Lattice constant c: theory against experiment

### stannite Cu2CoSiS4
| source | value | notes |
|---|---|---|
| DFT-r2SCAN | 10.43 Å | calculated |
| DFT-PBEsol | 10.34 Å | calculated |
| expt. | 10.316 Å | X-ray powder diffraction |

### NdNi5Sn (P63/mmc)
| source | value | notes |
|---|---|---|
| DFT-PBE | 19.7 Å | calculated |
| expt. | 19.763 Å | - |
| expt. | 19.753 Å | 14.8 K, neutron powder diffraction |

### HfCuGe (I4/mmm)
| source | value | notes |
|---|---|---|
| DFT-PBEsol | 13.34 Å | calculated |
| expt. | 13.499 Å | single crystal, single-crystal X-ray diffraction |

### LaCu2 (P6/mmm)
| source | value | notes |
|---|---|---|
| DFT-PBEsol | 3.749 Å | calculated |
| DFT (LDA) | 3.732 Å | calculated |
| PBE+D3 | 3.727 Å | calculated |
| revPBE+D3 | 3.626 Å | calculated |
| revTPSS | 3.784 Å | calculated |
| DFT-PBE | 3.846 Å | calculated |
| PBE0 | 3.854 Å | calculated |
| rev-vdW-DF2 | 3.812 Å | calculated |
| expt. | 3.819 Å | diffraction |
| expt. | 3.82 Å | 300 K, powder X-ray diffraction |
| expt. | 3.807 Å | AlB2 type, X-ray powder diffraction |